formula	symmetry	system	method	remark	result	experiment
PbTiCl6	R3, rhombohedral	isolated sheet, 2-layer	PBE+D3(BJ)	doubtful	ionization potential 7.66 eV	-
chalcopyrite zinc tin arsenide	-	(110) face, d_slab = 8.3 Å	WC	-	ionization potential 4.88 eV	-
GeSb2S2Te2	-	Sn substituting for Sb (site 1 of 2) in a sheet, 25% Sn	PBEsol	doubtful	work function φ 4.84 eV	-
Si5C3	P-43m, cubic	substitutional boron on the silicon site (next to 4 Si), 1 out of 20	PET-OMat-S (machine-learned potential)	-	substitutional energy -1.68 eV	-
CoNi2Cu3	P3m1	Ga substituting for Ni (next to 6 Cu and 6 Ni), 25% Ga	TPSS	-	mean density of states in a window of roughly ±0.4 eV centred on E_F 0.766 states/eV per atom; spin polarization near E_F -48.64 %; net spin magnetic moment per cell 4.647 Bohr magnetons; largest atomic spin magnetic moment 1.667 Bohr magnetons	-
lanthanum oxide (La2O3)	C2/m, monoclinic	substitutional nitrogen on the oxygen site (4-fold site), -2.4% biaxial strain in the (10-10) plane, 1/24 doping	r²SCAN	-	net spin magnetic moment per cell 1 Bohr magnetons; largest atomic spin magnetic moment 0.656 Bohr magnetons	-
SrCu5	P6/mmm, hexagonal	neutral vacancy on the strontium sublattice, (0001)-oriented, in-plane biaxial strain of +3%, supercell size 36 atoms	r²SCAN	-	mean density of states in a window of roughly ±0.4 eV centred on E_F 0.356 states/eV per atom	-
Sn4TeS3Se4	P3m1, trigonal	-	optB86b-vdW	-	effective mass of electrons 0.36 m_e	-
CuAg3	Pm-3m, cubic	-	PBEsol	-	theoretical bandgap 0.00 eV	-
gallium bismuthide (GaBi)	-	slab cut parallel to the (110) plane, approx. thickness 11 Å, Sb instead of the outermost Bi	HSE06+D3(BJ)	-	theoretical E_g (direct) 0.419 eV	-
W2MoGe2Si4	Imm2	Bi substituting for Si (next to 4 Ge, 1 Mo, 1 Si and 4 W), 1 in 12	r2SCAN+SOC	-	mean density of states in a window of roughly ±0.4 eV centred on E_F 0.170 states/eV per atom	-
MgCdF4	Cmmm, orthorhombic	-	PET-MAD-S 1.6 (machine-learned potential)	-	average volume per atom 13.0 Å3/atom	-
Mg2SiGeO6	R3, rhombohedral	-	rigid-ion Morse (force field)	-	bulk modulus K 194 GPa	-
InAlSb2	I-42d, tetragonal	neutral vacancy on the indium sublattice, 32-atom simulation cell	PBEsol	-	mean outward displacement of first-shell atoms from the defect site -0.346 Å; maximum host-atom displacement Δr_max 0.360 Å	-
beta-lead fluoride	-	substitutional sodium on the lead site, 1 out of 8	PBE	-	a 5.924 Å; mean dopant-site bond length (CN = 8) 2.636 Å; ΔV/V (per-atom volumes) -3.416 %	-
Ag3Cu3Sn2	Pmm2	In substituting for Sn (site 1 of 2), 25% In	PBE+D3(BJ)	-	mean density of states in a window of roughly ±0.4 eV centred on E_F 0.272 states/eV per atom	-
orthorhombic dicobalt carbide	Pnnm, orthorhombic	substitutional nitrogen on the carbon site, 25% N doping, +3.6% biaxial strain in the (001) plane	PBEsol	doubtful	mean density of states in a window of roughly ±0.4 eV centred on E_F 0.981 states/eV per atom	-
L12 Pd3Sn	Pm-3m	-	PBEsol	-	average volume per atom 15.7 Å3/atom	volume = 15.71 Å³/atom (diffraction)
InAlO3	R32, rhombohedral	-	PBE+D3	-	effective mass of electrons 0.27 m_e	-
InAl2P3	I-4m2, tetragonal	substitutional cadmium on the indium site, 1 out of 5	PBE	doubtful	net spin magnetic moment per cell 0.000 Bohr magnetons; largest atomic spin magnetic moment 0.000 Bohr magnetons	-
Pb2TeS	R-3m, rhombohedral	(11-20) face, d_slab = 10.9 Å	optB88-vdW	-	ionization potential 4.48 eV	-
CaCo2As2	I4/mmm	(101) surface, 3.7 Å film	MACE-MPA-0 (machine-learned potential)	-	surface formation energy 1.02 J m-2	-
Y3AlN4	R-3m, rhombohedral	(11-20) face, d_slab = 8.3 Å	PBE	-	ionization potential 2.92 eV	-
zinc blende SiGe	-	(110) face, 15.7 Å thick hydrogen-passivated film	PBEsol	-	film thickness t between the outermost non-hydrogen atom centers 13.65 Å; d_min (non-H atoms only) 2.382 Å	-
Bi2Sb2Te3Se3	Pm, monoclinic	-	PET-OMAD-S+D3(BJ) (machine-learned potential)	-	Hill shear modulus 21.80 GPa; modulus of elasticity (Hill average) 56.49 GPa; ω_max(Γ) of the simulation cell 178.7 1/cm; energy of mixing ΔE_mix (reference states: BiSbTe3 and BiSbSe3, both in space group R3m) 14.10 meV atom⁻¹	-
RbKAl2F8	Cmmm	neutral F interstitial, 24-atom cell	PBEsol	-	net spin magnetic moment per cell 1 Bohr magnetons; largest atomic spin magnetic moment 0.541 Bohr magnetons	-
B2 PdCu	-	(110) face, d_slab = 18.8 Å	LDA	doubtful: it includes the strain energy of another functional's geometry	surface formation energy 1.91 J m-2	-
vacancy-ordered double perovskite Cs2SnCl6	Fm-3m	(111) surface, 11.9 Å film	LDA	doubtful: it includes the strain energy of another functional's geometry	surface formation energy 0.14 J m-2	-
Ba3Sr	Fm-3m, cubic	(110) face, d_slab = 13.7 Å	PBEsol	-	theoretical bandgap 0.00 eV	-
Al4GeO8	C2/m, monoclinic	-	MACE-MPA-0 (machine-learned potential)	-	Hill shear modulus 95.36 GPa; modulus of elasticity (Hill average) 240.9 GPa; ν_H 0.263; isotropic aggregate V_P 8.765 km s⁻¹; isotropic aggregate V_S 4.970 km s⁻¹; Debye temperature (elastic) 758.4 K	-
BaSrHf2O6	Fm-3m, cubic	-	r²SCAN	-	formation energy from the elements -3.73 eV per atom	-
WMoS3Se	P3m1, trigonal	substitutional tantalum on the tungsten site (site 1 of 2), 1 out of 6	PW91	doubtful: it includes the strain energy of another functional's geometry	substitutional energy -0.57 eV	-